Calculated properties

| Compound | Space group | System | Method | Remark | Result | expt. |
|---|---|---|---|---|---|---|
| TiFeO4 | C222 | - | DFT (PBEsol) | - | maximum distance from Ti to its first-shell neighbors 1.989 Å | - |
| ordered Si0.125Ge0.875 | P3m1 | uniaxially strained by -1.5% along [0001] | GFN1-xTB (tight binding) | - | atomic volume 24 Å3/atom | - |
| CSi11 | R3 | - | DFT (r2SCAN) | - | atomic volume 18 Å3/atom | - |
| eta2-AlCu | - | uniaxially strained by +0.8% along [100] | EAM (force field) | - | atomic volume 13 Å3/atom | unstrained AlCu (C2/m): volume = 14.03 Å³/atom (diffraction) |
| Al2Ru | P-3m1 | fixed Al2Cu cell | DFT (PBEsol) | without LO-TO splitting | top zone-centre optical mode 371 1/cm | - |
| NaBiO2 | C2/m | - | DFT (LDA) | - | atomic volume 16 Å3/atom | NaBiO2 (C2/c): volume = 15.60 Å³/atom (diffraction) |
| ordered In0.5Ga0.5N | P63mc | - | rSCAN | - | directionally averaged hole effective mass (harmonic mean) 0.748 m0 | - |
| Fe2Co2N | P4/mmm | at 5 GPa | DFT (PBE) | - | cell parameter a 3.748 Å; c-axis length 3.668 Å; ρ 7.851 g/cm³; average nearest-neighbour interatomic distance 2.008 Å; distance from nitrogen to the closest atom in its first coordination shell 1.834 Å; maximum distance from N to its first-shell neighbors 1.874 Å | - |